{"compound": "TlCd2InCl6", "space_group": "C2/c", "method": "r²SCAN+rVV10", "enthalpy of formation [eV per atom]": -1.24}
{"compound": "orthorhombic Ba2Si (dibarium silicide)", "space_group": "Pnma", "measured": "formation enthalpy -0.371 eV/atom (powder, Knudsen effusion vapour pressures)", "method": "r²SCAN", "enthalpy of formation [eV per atom]": -0.45}
{"compound": "orthorhombic CsMgH3", "method": "r²SCAN", "enthalpy of formation [eV per atom]": -0.34}
{"compound": "monoclinic Na3Np2SbTe6", "space_group": "C2/m", "method": "r²SCAN+rVV10", "enthalpy of formation [eV per atom]": -1.06}
{"compound": "tetragonal TiTaCuAu", "space_group": "P4mm", "method": "r²SCAN", "enthalpy of formation [eV per atom]": -0.19}
{"compound": "cubic In7Te", "space_group": "Fm-3m", "method": "r²SCAN", "enthalpy of formation [eV per atom]": -0.02}
{"compound": "monoclinic C4H14Cl2N2O6Zn", "space_group": "C2/c", "method": "r²SCAN+rVV10", "enthalpy of formation [eV per atom]": -0.83}
{"compound": "tetragonal RbLiPa2Te5", "space_group": "I4/mcm", "method": "r²SCAN+rVV10", "enthalpy of formation [eV per atom]": -1.15}